At the PBE level, magnesium tin zinc telluride (MgSn2Zn5Te8) (space group P3m1) shows a formation energy of -0.38 eV per atom.

At the PBEsol level, FePtNi2 (space group Cmmm) shows a formation energy of -0.08 eV per atom.

At the PBEsol level, ruthenium iridium oxide (RuIrO4) (space group P2_1/c) shows a formation energy of -0.98 eV per atom.

According to PBE+U, perovskite scandium chromite has a formation energy of -3.13 eV per atom.

At the PET-OMAD-S (machine-learned potential) level, MoSnSe4 (space group P-6m2) (remark: doubtful: it includes the strain energy of another functional's geometry) shows a formation energy of -0.32 eV per atom.

According to LDA, ordered Hf0.25Zr0.75N (space group Cmmm) (remark: doubtful: it includes the strain energy of another functional's geometry) has a formation energy of -2.17 eV per atom.

According to PBE, AlKO6ScTa (space group P4mm) has a formation energy of -2.76 eV per atom.

According to MACE-MPA-0 (machine-learned potential), barium calcium zirconium oxide (BaCaZr2O6) (space group Imm2) has a formation energy of -3.36 eV per atom.

At the PET-MAD-S 1.6+D3(BJ) (machine-learned potential) level, bismuth telluroiodide (space group P6_3mc) shows a formation energy of -0.55 eV per atom. Measurements on BiTeI (P3m1) find a formation enthalpy of -82.58 kJ/mol (298 K, EMF data of Aliev and Babanly 2008).

According to PBE, Li4MoO4 (space group I4/m) has a formation energy of -1.93 eV per atom.

According to PBE, C2Hf5N3 (space group R-3m) has a formation energy of -1.51 eV per atom.

According to WC, BeHfSi (space group P63/mmc) has a formation energy of -0.69 eV per atom.

According to PBEsol, ordered Ta1.5Nb0.5S5 (space group Pmm2) has a formation energy of -0.66 eV per atom.

According to SCAN, SrAl2HfO6 (space group R32) (remark: doubtful: it includes the strain energy of another functional's geometry) has a formation energy of -3.37 eV per atom.

According to r²SCAN, titanium tungsten carbide (Ti3W3C5) (space group Cm) (remark: doubtful: it includes the strain energy of another functional's geometry) has a formation energy of -0.59 eV per atom.

According to r²SCAN, HfZr2CN2 (space group I4mm) (remark: doubtful: it includes the strain energy of another functional's geometry) has a formation energy of -1.69 eV per atom.

According to PBEsol, niobium ruthenium nickel silicide (NbRuNiSi2) (space group I-4m2) (remark: doubtful: it includes the strain energy of another functional's geometry) has a formation energy of -0.52 eV per atom.

At the PET-OMat-S (machine-learned potential) level, ordered InAs0.4Sb0.6 (space group R3m) shows a formation energy of -0.14 eV per atom.

According to PBEsol, tantalum tungsten platinum telluride (TaWPt2Te8) (space group P2/m) has a formation energy of -0.13 eV per atom.

According to PBE, manganese nickel antimonide (Mn4NiSb2) (space group I4/mcm) has a formation energy of 0.07 eV per atom.

According to r²SCAN, CoIrAl2 intermetallic (space group P4/mmm) (remark: doubtful: it includes the strain energy of another functional's geometry) has a formation energy of -0.80 eV per atom.

At the MACE-MPA-0 (machine-learned potential) level, cadmium tin magnesium oxide (Cd2SnMgO4) (space group Pmm2) shows a formation energy of -1.55 eV per atom.

At the PBEsol level, sodium copper sulfide (NaCu4S3) (space group P4/mmm) shows a formation energy of -0.39 eV per atom.

According to SevenNet-0 (machine-learned potential), Li6NiCl8 (space group Fm-3m) has a formation energy of -1.63 eV per atom.